First-principles data

[PBEsol] SnNiCu2 in P4/mmm, No. 123: density of states N(E) averaged over approximately E_F ± 0.2 eV = 0.441 states/eV per atom, Fermi velocity averaged over the Fermi surface = 7.041 10⁵ m/s
[LDA] Y3C2 in R-3m, No. 166: density of states N(E) averaged over approximately E_F ± 0.2 eV = 0.381 states/eV per atom
[revTPSS] ordered Si0.5Sn0.5 in I-4m2, No. 119: density of states N(E) averaged over approximately E_F ± 0.2 eV = 0.408 states/eV per atom, Fermi velocity averaged over the Fermi surface = 12.32 10⁵ m/s
[BEEF-vdW] Sn3Pd2 in P-3m1, No. 164, using the Pd2In3 cell parameters: density of states N(E) averaged over approximately E_F ± 0.2 eV = 0.467 states/eV per atom
[PBEsol+SOC] MoNb2Se2Te4 in P3m1, No. 156: density of states N(E) averaged over approximately E_F ± 0.2 eV = 0.815 states/eV per atom
[r2SCAN] Ni2PdRhGe2 in P4mm, No. 99, +1.5% uniaxial strain parallel to [100]: density of states N(E) averaged over approximately E_F ± 0.2 eV = 0.386 states/eV per atom, E_strain = 1.015 meV atom⁻¹, axial stress under uniaxial loading (tensile positive) = 1.592 GPa
[r2SCAN] VTiCN in R3m, on the lattice of VHfCN: density of states N(E) averaged over approximately E_F ± 0.2 eV = 0.506 states/eV per atom, Fermi velocity averaged over the Fermi surface = 3.725 10⁵ m/s
[PBEsol] W2Ti2C3 in R-3m, No. 166: density of states N(E) averaged over approximately E_F ± 0.2 eV = 0.472 states/eV per atom
[r2SCAN] VTa3C4 in Pm-3m, No. 221, +0.8% uniaxial strain parallel to [001]: density of states N(E) averaged over approximately E_F ± 0.2 eV = 0.440 states/eV per atom, E_strain = 1.033 meV atom⁻¹, axial stress under uniaxial loading (tensile positive) = 4.165 GPa
[HSE06] Al2Cu3CoHf2 in P3m1, No. 156: density of states N(E) averaged over approximately E_F ± 0.2 eV = 0.406 states/eV per atom
[AM05] GaZnTiZr in I-4m2, No. 119, -3.6% biaxial strain parallel to (001), zero out-of-plane strain: density of states N(E) averaged over approximately E_F ± 0.2 eV = 0.744 states/eV per atom, Fermi velocity averaged over the Fermi surface = 3.559 10⁵ m/s
[r2SCAN] Cu2Ag2EuBaGe4 in C222, No. 21, +1% uniaxial strain parallel to [001]: density of states N(E) averaged over approximately E_F ± 0.2 eV = 0.538 states/eV per atom, spin polarization near the Fermi level = 37.92 %, maximum spin magnetic moment on a single atom = 6.830 Bohr magnetons, E_strain = 0.488 meV atom⁻¹, axial stress under uniaxial loading (tensile positive) = 0.739 GPa
[rSCAN] A15 PbV3 in Pm-3n, No. 223: density of states N(E) averaged over approximately E_F ± 0.2 eV = 1.298 states/eV per atom
[HSE06] Cu3Ag3Sn2Sb2 in Pm (remark: doubtful): density of states N(E) averaged over approximately E_F ± 0.2 eV = 0.337 states/eV per atom
[PBEsol] Cr2AlC in R3m: density of states N(E) averaged over approximately E_F ± 0.2 eV = 0.844 states/eV per atom, Fermi velocity averaged over the Fermi surface = 2.520 10⁵ m/s, Voigt–Reuss–Hill shear modulus = 142.9 GPa, isotropic Young's modulus in the Voigt–Reuss–Hill (VRH) scheme = 346.8 GPa, c11 = 394.5 GPa, c12 = 88.95 GPa [expt.: Cr2AlC (P63/mmc): shear modulus = 116 GPa (sample of density 5.1 g/cm3), Young's modulus = 278 GPa (polycrystal, 298 K, hot-pressed at 1400 C for 1 h)]
[MS1] Mo3CAs in Cmcm, No. 63, ε_biax = +0.5% in the (001) plane: density of states N(E) averaged over approximately E_F ± 0.2 eV = 0.728 states/eV per atom
[PBEsol] Cu4Pt5Mo in P4/mmm, No. 123, ε_biax = +1% in the (001) plane: density of states N(E) averaged over approximately E_F ± 0.2 eV = 0.788 states/eV per atom, E_strain = 1.851 meV atom⁻¹, average in-plane stress (σ_xx + σ_yy)/2 (tensile > 0) = 2.055 GPa
[HSE06+D3(BJ)] ordered Zr0.5Ti0.5Te2 in P2/m, No. 10, +2% uniaxial strain parallel to [001]: density of states N(E) averaged over approximately E_F ± 0.2 eV = 0.187 states/eV per atom
[rVV10] SnMn3 in Fm-3m, No. 225 (remark: not the ground state; doubtful): density of states N(E) averaged over approximately E_F ± 0.2 eV = 0.792 states/eV per atom, Fermi velocity averaged over the Fermi surface = 1.641 10⁵ m/s, spin polarization near the Fermi level = 97.10 %, maximum spin magnetic moment on a single atom = 3.021 Bohr magnetons, MCA energy (positive for easy-axis anisotropy) = 0.000 meV atom⁻¹, magnetocrystalline anisotropy energy density (positive for an easy axis) = 0.000 MJ/m³ [expt.: SnMn3 (P63/mmc): ordered moment = 2.54 μB (single crystal, for Mn, single-crystal neutron diffraction at 300 K)]
[HSE06] PbHfMg2 in P4/mmm, No. 123, +2.25% shear deformation between [100] and [001]: density of states N(E) averaged over approximately E_F ± 0.2 eV = 0.353 states/eV per atom, Fermi velocity averaged over the Fermi surface = 7.242 10⁵ m/s, E_strain = 1.744 meV atom⁻¹, τ_shear = 1.115 GPa
[WC] Pb6ScCa in P4/mmm, No. 123 (remark: doubtful): density of states N(E) averaged over approximately E_F ± 0.2 eV = 0.631 states/eV per atom
[HSE06] Lu2CuO4 in I4/mmm: density of states N(E) averaged over approximately E_F ± 0.2 eV = 0.077 states/eV per atom
[TM] AlB2-type ScB2 in P6/mmm: density of states N(E) averaged over approximately E_F ± 0.2 eV = 0.301 states/eV per atom, Fermi velocity averaged over the Fermi surface = 6.165 10⁵ m/s
[r2SCAN] TaZrK2O6 in Fm-3m, No. 225: density of states N(E) averaged over approximately E_F ± 0.2 eV = 0.519 states/eV per atom